Calculated properties

Within hybrid DFT (HSE06), Sr3Se2Te [P-3m1, no. 164] (keeping the Ba3Se2Te lattice) is found to have a calculated band gap of 2.70 eV. W3Mo [P2/m, no. 10] was studied in HSE03+SOC, where its calculated band gap equals 0.00 eV. TaLaBa2O6 [C2/m, no. 12] was studied in hybrid DFT (HSE06), where its calculated band gap equals 5.11 eV. As measured, unstrained HfSe2 (P-3m1) has a band gap of 1.1 eV. 1T-hafnium diselenide [P-3m1, no. 164] (-2% uniaxial deformation along [0001]) was studied in HSE06+D3(BJ), where its calculated band gap equals 1.05 eV. Within hybrid DFT (HSE06), In2GaBP4 [Amm2, no. 38] is found to have a calculated band gap of 0.96 eV. Mg2As2S4BrCl [Cm] (on the lattice of Mg2Sb2S4BrCl) was studied in hybrid DFT (HSE06), where its calculated band gap equals 1.83 eV. B3As2Sb [P3m1, no. 156] was studied in hybrid DFT (HSE06), where its calculated band gap equals 1.30 eV. Measurements on unstrained GaTaO4 (P2/c) find a band gap of 4.61 eV (powder, diffuse reflectance). gallium tantalate [Cmmm, no. 65] (uniaxially strained by +3% along [100], zero transverse strain) was studied in hybrid DFT (HSE06), where its calculated band gap equals 3.43 eV. MoKCs2Br4F2 [I4/mmm, no. 139] was studied in hybrid DFT (HSE06), where its calculated band gap equals 2.94 eV. Experimentally, ZnO2 (Pa-3) has a band gap of 4.5 eV (nanostructure, optical measurement). cubic zinc peroxide (under biaxial strain of +1% in the (110) plane) was studied in QSGW, where its calculated band gap equals 6.03 eV. Within optB86b-vdW, FeGaLa2O6 [R-3, no. 148] (remark: not the ground state) is found to have a calculated band gap of 0.24 eV. HfScYMgO6 [R3, no. 146] was studied in hybrid DFT (HSE06), where its calculated band gap equals 6.32 eV. GeSi6C7 [R3m, no. 160] (keeping the SnSi6C7 lattice) was studied in hybrid DFT (HSE06), where its calculated band gap equals 2.58 eV. Within hybrid DFT (HSE06), B7N4P3 [I-4m2, no. 119] (pressure: 4.5 GPa) is found to have a calculated band gap of 1.57 eV. Within hybrid DFT (HSE06), InB3P2As2 [P3m1, no. 156] is found to have a calculated band gap of 0.00 eV. Pb3ZnSeTe3 [Amm2] was studied in hybrid DFT (HSE06), where its calculated band gap equals 1.19 eV. Within HISS, CuIrMg4 [I422, no. 97] (pressure: 7.5 GPa) is found to have a calculated band gap of 0.00 eV. Experiment gives CuAl0.5Ga0.5O2 (alloy, R-3m) a band gap of 2.84 eV (optical absorption). AlGaCu2O4 [Pnnm, no. 58] was studied in TASK, where its calculated band gap equals 2.35 eV. Within DFT (LDA), Tl2MgCaCl6 [R-3, no. 148] is found to have a calculated band gap of 4.05 eV. Experimentally, Si0.5Ge0.5 (alloy, amorphous) has an optical gap of 1.43 eV (film, hydrogenated a-Si,Ge:H, about 50 at.% Ge, magnetron sputtered, Tauc plot). Within rSCAN, SiGe [P-6m2, no. 187] is found to have a calculated band gap of 0.54 eV. GaAlAu2S4 [I-4, no. 82] was studied in RS-DDH+SOC, where its calculated band gap equals 1.27 eV. Within HSE06+D3, SiBr2Cl [C2/m] (at 0.5 GPa) is found to have a calculated band gap of 5.44 eV. ZrAg2KCsS4 [P2, no. 3] (under biaxial strain of +1.2% in the (010) plane) was studied in DD-RSH-CAM, where its calculated band gap equals 3.78 eV. Within BLYP+D3, BaSi6N8O [Imm2, no. 44] (under biaxial strain of -3.6% in the (001) plane) is found to have a calculated band gap of 4.32 eV. Measurements on unstrained Fe (Im-3m) find a band gap of 0 eV (a metal, no gap). hcp Fe [P63/mmc] (+1.5% shear strain between [0001] and [1-100]) was studied in DFT (PBEsol), where its calculated band gap equals 0.00 eV. RbK3Zn2As2H2 [Pm] was studied in M06-SX, where its calculated band gap equals 2.34 eV. Within DFT (PBEsol), Ga5InP3Sb3 [P3m1, no. 156] (pressure: 1 GPa) is found to have a calculated band gap of 0.00 eV. Within DFT (PBEsol), RbCsH2S2 [Pm, no. 6] is found to have a calculated band gap of 3.02 eV. Within hybrid DFT (HSE06), PtGeS [P213] is found to have a calculated band gap of 1.54 eV. CdPb5S6 [P-3m1, no. 164] was studied in hybrid DFT (HSE06), where its calculated band gap equals 0.98 eV. Within DFT (LDA), In2SSeTe [P2_1/m, no. 11] is found to have a calculated band gap of 0.00 eV. LiAuTe2 [P3m1] was studied in DFT (LDA), where its calculated band gap equals 0.00 eV.